DFT results

With PET-OMat-S (machine-learned potential), we obtain for PtNiSi₃ [P3m1] a softest optical mode frequency at q = 0 (negative if unstable) of -29.89 cm-1.
Calculations on titanium orthosilicate (TiSiO₄) [P4₁22] with PBE+U (remark: doubtful) yield an average electron effective mass of 2.62 m_0.
Calculations on TiSiC2 [Cm] with PET-OMat-S (machine-learned potential) yield a softest optical mode frequency at q = 0 (negative if unstable) of 56.38 cm-1.
Calculations on PbGe [F4̄3m] with r2SCAN yield a V/N of 32.2 Å^3/atom.
Calculations on W3Mo5 [C2] (+1.2% biaxial strain in the (001) plane) with r2SCAN yield a V/N of 16.0 Å^3/atom.
Calculations on Fe₆SnPb₂Si₃ [P3m1] with PET-OMat-S (machine-learned potential) yield a V/N of 15.7 Å^3/atom.
Calculations on Si₄Ge₂CSn [P3m1] (P3m1 order with 8% unlike pairs) with PBEsol yield a V/N of 19.6 Å^3/atom.
Calculations on VCo₃N [Pm3̄m] with RPBE yield a net magnetic moment μ of 0.97 μB/atom.
With PBEsol, we obtain for MgSiO3 [Imm2] (started as Imm2) a Debye temperature from elastic constants of 800.6 K. Measurements on MgSiO3 (enstatite, Pbca) find a Debye temperature of 731 K (298 K, from elastic constants, from room-temperature elastic moduli).
With MACE-MPA-0 (machine-learned potential), we obtain for yttrium orthoaluminate (YAlO₃) [Cc] a V/N of 15.3 Å^3/atom. When YAlO3 (P63/mmc) is measured, the volume is 12.34 Å³/atom (diffraction).
Calculations on In₃GaP₃As [Pmm2] (+2.4% biaxial strain in the (001) plane) with PET-OMat-S+D3(BJ) (machine-learned potential) yield a V/N of 25.3 Å^3/atom.
Calculations on Si₃Ge₃N₈ [Cc] with PBEsol yield a harmonic mean of the directional hole effective masses of 1.477 m_0.
Calculations on a two-dimensional crystal of CdTeMoO₆ (+3% uniaxial strain in its plane, at right angles to a shortest lattice vector) with PBEsol yield an E(ε) − E(0) of 1.465 meV/atom and a 2D uniaxial stress σ (positive in tension) of 1.494 N/m.
Calculations on Cu₁₀Hg₂Sb₄S₁₃ [I4̄2m] (+2% biaxial strain in the (001) plane) with PBEsol yield a strain along the (001) plane normal of -2.482 %.
Calculations on calcite-type scandium borate (+3.6% shear strain between [0001] and [1-100]) with revPBE (remark: doubtful) yield a harmonic mean of the directional hole effective masses of 1.826 m_0.
Calculations on Li4MgGeO4 [C2/m] with PBE+D3(BJ) (remark: doubtful: it includes the strain energy of another functional's geometry) yield an E_form of -1.76 eV per atom.